Computed values

Crystal  Space group  System  Method  Remark  Result  lab value
tetragonal In4PAsSb2  P-4m2  -  WC  -  average volume per atom 30.3 Å^3/atom  -
tetragonal MgB2GeN4  I-42m  -1.2% uniaxial strain along [100]  G0W0+BSE  -  refractive index at λ = 589 nm from the Bethe–Salpeter equation 2.288  -
half-Heusler TiCoSb  F-43m  -1% uniaxial strain along [110]  DFT (r2SCAN)  -  computed band gap 1.15 eV  -
cubic ZrAuAl intermetallic  F-43m  -  PBE0  -  computed minimum vertical band gap 1.837 eV  -
rhombohedral InAl3AsSb3  R3m  -  hybrid DFT (HSE06)  -  E_f -0.30 eV atom⁻¹  -
tetragonal AgCu7 intermetallic  P4/mmm  -  HSE12  -  electronic density of states near the Fermi level (within about 0.2 eV) 0.215 states/eV per atom  -
orthorhombic sodium sulfide (NaS)  Immm  -  PET-OMat-S+D3(BJ) (machine-learned potential)  -  average volume per atom 22.4 Å^3/atom  NaS (R-3m): volume 26.23 Å³/atom (diffraction)
tetragonal Mg5InGa intermetallic  P4/mmm  -  DFT-LDA  doubtful: the k-mesh, or the interpolation on it, may be too coarse  electronic density of states near the Fermi level (within about 0.2 eV) 0.338 states/eV per atom  -
orthorhombic Zr2Hf2CoIrSi4  C222  on the lattice of Zr2Ta2CoIrSi4  MACE-MPA-0 (machine-learned potential)  -  lowest q = 0 optical phonon frequency ν_opt (minus sign if imaginary) 62.86 cm-1  -
hexagonal ZrSSe  P63mc  -  HSE06+D3(BJ)  -  computed minimum vertical band gap 1.949 eV  -
hexagonal diamond Sn  P63/mmc  -0.5% biaxial strain in the (0001) plane  PBEsol+SOC  -  electronic density of states near the Fermi level (within about 0.2 eV) 0.073 states/eV per atom  -
Nb5Fe  Cmmm  -  SCAN+rVV10  -  electronic density of states near the Fermi level (within about 0.2 eV) 0.702 states/eV per atom  -